Calculated properties

EuRuAs (P4/nmm); rVV10 (remark: without LO-TO splitting); highest zone-center phonon: 227 cm⁻¹
MnC2N2S2 (C2/m), spins parallel; rev-vdW-DF2; volume: 17.4 Å³ per atom; vs lab value: MnC2N2S2 (C2/m): volume = 18.02 Å³/atom (2 K, diffraction)
ordered Ga0.5Al0.5Se (I4/mcm); PET-MAD-S 1.6 (machine-learned potential); volume: 24.1 Å³ per atom
Mn2IrCo2PdGa2 (P-4m2), at 2 GPa; r2SCAN meta-GGA; magnetic moment: 1.18 μB per atom